Computed values

formula; symmetry; method; θD [K]; observed
spinel Cr2MnS4; Fd-3m; r²SCAN0; 410; -
cubic AlAs; -; PBE0; 406; Debye temperature = 417 K (sphalerite)
rhombohedral Sb; R-3m; PBE0; 213; Debye temperature = 210 K (approximate value)
B4C; Cm; r²SCAN0; 1583; B4C (rhombohedral, R-3m): Debye temperature = 1300 K
vulcanite CuTe; Pmmn; HSEsol; 191; -
Mn2BaSb2; I4/mmm; HSEsol; 213; Debye temperature = 207 K (tetragonal ThCr2Si2-type, calorimetric, PPMS calorimetry)
B1 PbS; -; r²SCANh; 234; Debye temperature = 227 K (200 K, calorimetric)
3C-SiC; F-43m; HSEsol; 1190; Debye temperature = 1200 K (3C)
CsH2PO4; P21/m; r²SCANh; 247; -
zinc-blende GaSb; F-43m; r²SCANh; 278; Debye temperature = 270 K (ZnS type)
fluorite-type LuH2; -; r²SCAN0; 412; Debye temperature = 361 K
CoSb2O6; P42/mnm; r²SCAN0; 606; -